Calculated properties

alpha-Bi2O3 / r²SCAN+rVV10 / computed lowest direct bandgap 2.86 eV; vs experimental value: Bi2O3 (β, tetragonal, P-421c): band gap 2.58 eV
Sc2MoO5 [P4/m, tetragonal] / hybrid DFT (HSE06) / computed lowest direct bandgap 1.61 eV
t-ZrO2 / hybrid DFT (HSE06) / computed lowest direct bandgap 5.80 eV / computed band-gap energy (incl. SOC) 5.71 eV; vs experimental value: band gap 5.8 eV (tetragonal); ZrO2 (tetragonal, P42/nmc): smallest direct gap 5.87 eV (film, nanostructure, 5 nm layers in Al2O3 nanolaminate, Al2O3 absorption subtracted, optical transmission and reflection)
cristobalite-type BPO4 / DFT (r2SCAN) / computed lowest direct bandgap 8.48 eV
BeTiSe3 [Cmcm] / r²SCAN+rVV10 / computed lowest direct bandgap 0.20 eV
Ni2PdF6 [P4_2/mnm, tetragonal] / hybrid DFT (HSE06) / computed lowest direct bandgap 3.95 eV / D_calc 5.11 g/cm³ / ΔE vs. competing phases 12 meV per atom
InNbWN4 [C2, monoclinic] / DFT (r2SCAN) / computed lowest direct bandgap 0.60 eV
Na2CdSiO4 [Pc, monoclinic] / hybrid DFT (HSE06) / computed lowest direct bandgap 4.28 eV / computed band-gap energy (incl. SOC) 4.19 eV
Sc4AlN5 [I4/m, tetragonal] / DFT (r2SCAN) / computed lowest direct bandgap 1.53 eV
YCuS2 [I-42d, tetragonal] / hybrid DFT (HSE06) / computed lowest direct bandgap 2.61 eV
Li5BO4 [Pmmn, orthorhombic] / hybrid DFT (HSE06) / computed lowest direct bandgap 7.31 eV
LiBH4 [Pnma] / r²SCANh / computed lowest direct bandgap 8.34 eV / D_calc 0.70 g/cm³ / ΔE vs. competing phases -64 meV per atom; vs experimental value: density 0.66 g/cm³ (orthorhombic)
ZnGaF3 [R-3c, rhombohedral] / hybrid DFT (HSE06) / computed lowest direct bandgap 4.72 eV / computed band-gap energy (incl. SOC) 4.72 eV
orthorhombic FeGaO3 [Pna21] / hybrid DFT (HSE06) / computed lowest direct bandgap 3.86 eV / D_calc 5.54 g/cm³ / ΔE vs. competing phases 9 meV per atom; vs experimental value: density 5.53 g/cm³ (orthorhombic, single crystal, X-ray density, Ga(2-x)Fe(x)O3 with x near 1, X-ray diffraction); FeGaO3 (rhombohedral, R3c): band gap 2.26 eV (film, nanostructure, UV-vis absorption)
Zn3Mo2O9 [P2_1/m, monoclinic] / hybrid DFT (HSE06) / computed lowest direct bandgap 4.58 eV
Sn(OH)Br [R-3, rhombohedral] / r²SCAN+rVV10 / computed lowest direct bandgap 3.54 eV
LiI [Fm-3m, cubic] / hybrid DFT (HSE06) / computed lowest direct bandgap 5.27 eV / computed band-gap energy (incl. SOC) 4.90 eV; vs experimental value: band gap 6.1 eV (rock salt, mostly low-temperature values), band gap 6.1 eV (NaCl structure)
thortveitite (Sc2Si2O7) [C2/m] / DFT (r2SCAN) / computed lowest direct bandgap 5.13 eV
LiBe4P3 [I4mm, tetragonal] / hybrid DFT (HSE06) / computed lowest direct bandgap 1.72 eV
La2Tc3O9 [Imma, orthorhombic] / hybrid DFT (HSE06) / computed lowest direct bandgap 2.59 eV / D_calc 6.56 g/cm³ / ΔE vs. competing phases 36 meV per atom
Y2O2(CN2) [P-3m1, trigonal] / hybrid DFT (HSE06) / computed lowest direct bandgap 5.20 eV
ZnInPTe [Pmn2_1, orthorhombic] / hybrid DFT (HSE06) / computed lowest direct bandgap 1.67 eV
Mn3C6N8S3 [P-6] / hybrid DFT (HSE06) / computed lowest direct bandgap 2.66 eV
Hg3IrO6 [C2/c, monoclinic] / hybrid DFT (HSE06) / computed lowest direct bandgap 0.36 eV